First-principles data

| Compound | Space group | System | Functional | Remark | Result | measured |
|---|---|---|---|---|---|---|
| PtTiSi | Pnma | +1% isotropic strain within the (001) plane | MACE-MPA-0 (machine-learned potential) | - | strain energy 2.655 meV per atom; mean in-plane stress σ∥ (positive = tensile) 2.764 GPa | - |
| PtCoGeSi | Pm | - | r2SCAN meta-GGA | - | formation energy -0.41 eV/atom | - |
| α-quartz silica | - | +0.75% isotropic strain within the (0001) plane | PET-OMAD-S (machine-learned potential) | - | cell volume per atom 13.1 Å³/atom | unstrained SiO2 (P3121): volume 12.62 Å³/atom (diffraction) |
| RhLaGe3 | I4mm | ε_biax = +2.4% in the (110) plane, all other strains zero | r2SCAN meta-GGA | - | mean nearest-neighbour distance 2.614 Å; shortest center-to-vertex distance in the Ge coordination polyhedron 2.447 Å; longest Ge bond length in the first coordination shell 2.803 Å | - |
| Ti3Mg2O8 | P6_3mc | ε_[0001] = +0.75%, uniaxial | GGA-PBEsol | - | strain energy 0.247 meV per atom; uniaxial normal stress (compression negative) 1.048 GPa | - |
| NbTaLi2O6 | R3 | - | optB88-vdW | - | hole effective mass mh* harmonically averaged over directions 2.093 m_e | - |
| MoWS2Se2 | P3m1 | ε_biax = -4.5% in the (0001) plane, all other strains zero | PBE+D3(BJ) | without LO-TO splitting | highest phonon wavenumber at q = 0 (without LO–TO splitting) 455 cm-1 | - |
| TiNiCuGa | P4mm | - | GGA-PBE | - | density of states N(E) averaged over approximately EF ± 0.2 eV 0.526 states/eV per atom; average Fermi velocity 3.573 10⁵ m/s | - |